DFT results

NaPb$_{2}$LaTi$_{4}$O$_{12}$ (P$\bar{4}$2m, tetragonal) was studied in PBE, where its lattice parameter along the a axis equals 5.539 Å, its c-axis lattice parameter equals 7.921 Å, its calculated density equals 6.559 g/cm3 and its mean NN distance equals 2.098 Å.

CuSbCl2I2 (P3m1) was studied in PBE+D3(BJ), where its lattice parameter along the a axis equals 4.146 Å, its c-axis lattice parameter equals 11.22 Å, its calculated density equals 5.072 g/cm3, its mean NN distance equals 2.804 Å and its distance from copper to the furthest atom in its first coordination sphere equals 2.818 Å.

Within PBEsol, beta-lithium gallium oxide (uniaxial strain ε = -1% along [010]) is found to have a lattice parameter along the a axis of 5.420 Å, a lattice constant b of 6.306 Å, a c-axis lattice parameter of 5.028 Å, a calculated density of 4.200 g/cm3, a mean NN distance of 1.876 Å and a shortest O–neighbor distance in the first coordination shell of 1.849 Å. When LiGaO2 (Pna21) is measured, a = 5.406, c = 5.013 Å (on the paper's own axes). When unstrained LiGaO2 (orthorhombic, point group mm2, Pna21) is measured, the density is 4.187 g/cm³ (single crystal).

Be$_{12}$Pt (I4/mmm, tetragonal) (uniaxial strain ε = +1.5% along [001]) was studied in PBE, where its lattice parameter along the a axis equals 7.234 Å, its c-axis lattice parameter equals 4.247 Å, its calculated density equals 4.532 g/cm3, its mean NN distance equals 2.164 Å, its shortest Be–neighbor distance in the first coordination shell equals 2.105 Å and its distance from beryllium to the furthest atom in its first coordination sphere equals 2.631 Å. In the lab, unstrained Be12Pt (I4/mmm) shows a density of 4.521 g/cm³ (X-ray density). In the lab, unstrained Be12Pt (ThMn12 type, I4/mmm) shows a = 7.237, c = 4.252 Å.

Within PBE+D3(BJ), GaAlO3 (R3m) (-3% uniaxial strain along [1-100]) is found to have a lattice parameter along the a axis of 2.960 Å, a c-axis lattice parameter of 20.08 Å, a calculated density of 4.632 g/cm3, a mean NN distance of 1.842 Å, a shortest Ga–neighbor distance in the first coordination shell of 1.831 Å and a distance from gallium to the furthest atom in its first coordination sphere of 1.840 Å.

Ca$_{3}$ZnF$_{8}$ (Cmmm, orthorhombic) was studied in PBEsol, where its lattice parameter along the a axis equals 7.111 Å, its lattice constant b equals 7.158 Å, its c-axis lattice parameter equals 6.881 Å, its calculated density equals 3.201 g/cm3, its mean NN distance equals 2.125 Å and its shortest Ca–neighbor distance in the first coordination shell equals 2.203 Å.

B20 CoSi (P213) was studied in PBEsol, where its lattice parameter along the a axis equals 4.386 Å, its calculated density equals 6.849 g/cm3, its mean NN distance equals 2.297 Å, its shortest Si–neighbor distance in the first coordination shell equals 2.297 Å and its distance from silicon to the furthest atom in its first coordination sphere equals 2.715 Å. As measured, it has a = 4.444 Å (cubic chiral B20 (FeSi type), single crystal, 300 K, single-crystal X-ray diffraction) and a density of 6.56 g/cm³ (300 K).

Within rev-vdW-DF2, Ge$_{8}$SSe$_{4}$Te$_{3}$ (Pm, monoclinic) is found to have a lattice parameter along the a axis of 8.644 Å, a lattice constant b of 4.031 Å, a c-axis lattice parameter of 11.50 Å, a calculated density of 5.438 g/cm3, a mean NN distance of 2.616 Å and a ∠(a, c) of the conventional cell of 90.12 degrees.

Within PBE, KYGa2Sb2 (Pmm2) (at 4.5 GPa) is found to have a lattice parameter along the a axis of 3.916 Å, a lattice constant b of 4.237 Å, a c-axis lattice parameter of 9.331 Å, a calculated density of 5.480 g/cm3, a mean NN distance of 2.831 Å and a shortest Ga–neighbor distance in the first coordination shell of 2.580 Å.

cubic perovskite lead hafnate (geometry optimized under 4 GPa from a Pmmm cell) was studied in PBEsol, where its lattice parameter along the a axis equals 4.078 Å, its calculated density equals 10.62 g/cm3, its mean NN distance equals 2.208 Å and its shortest interatomic distance involving Pb equals 2.884 Å.

ordered Hg$_{0.25}$Zn$_{0.75}$S (P3m1, trigonal) was studied in PBE, where its lattice parameter along the a axis equals 3.928 Å, its c-axis lattice parameter equals 13.03 Å, its calculated density equals 5.009 g/cm3, its mean NN distance equals 2.382 Å, its shortest Hg–neighbor distance in the first coordination shell equals 2.542 Å and its distance from mercury to the furthest atom in its first coordination sphere equals 2.547 Å.

Within PBEsol, a 2D sheet of GeCrTe$_{3}$ is found to have a lattice parameter along the a axis of 6.774 Å, a mean NN distance of 2.582 Å and a separation of the outermost nuclei along the surface normal of 3.402 Å.

Within PBEsol, MgPbO$_{2}$ (P4mm, tetragonal) (at 3 gigapascals) is found to have a lattice parameter along the a axis of 3.959 Å, a c-axis lattice parameter of 3.910 Å, a calculated density of 7.140 g/cm3, a mean NN distance of 2.086 Å and a mean bond length between the Mg site and its 4 nearest neighbours of 2.005 Å.

Within PBE+U, Gd3Hg6Ge5 (Pmmn) is found to have a lattice parameter along the a axis of 4.082 Å, a lattice constant b of 13.27 Å and a c-axis lattice parameter of 12.16 Å.

NbTaV$_{2}$Si$_{4}$ (Pmmm, orthorhombic) (at 8 gigapascals) was studied in PBEsol, where its lattice parameter along the a axis equals 3.308 Å, its lattice constant b equals 4.343 Å, its c-axis lattice parameter equals 7.526 Å, its calculated density equals 7.496 g/cm3, its mean NN distance equals 2.482 Å and its shortest V–neighbor distance in the first coordination shell equals 2.457 Å.

Si$_{7}$Ge$_{3}$Sn$_{4}$ (R3m, rhombohedral) was studied in PBEsol, where its lattice parameter along the a axis equals 4.075 Å, its c-axis lattice parameter equals 70.93 Å, its calculated density equals 4.343 g/cm3, its mean NN distance equals 2.467 Å, its shortest Ge–neighbor distance in the first coordination shell equals 2.394 Å and its distance from germanium to the furthest atom in its first coordination sphere equals 2.560 Å.